Computed values

- Li2AgSbBr6 (space group R3): r2SCAN+rVV10 shifted to the HSE06 gap refractive index at long wavelengths 2.22, electronic permittivity 4.95, refractive index at 589 nm 2.37, birefringence at long wavelengths 0.008, birefringence at 589 nm 0.008, Abbe number 10
- Ge3N4 (trigermanium tetranitride) (space group P31c): r2SCAN shifted to the HSE06 gap refractive index at 589 nm (across c) 2.14, refractive index at 589 nm (along c) 2.13 [lab value: Ge3N4 (Fd-3m): refractive index 2.4 (Brillouin scattering combined with laser ultrasonics)]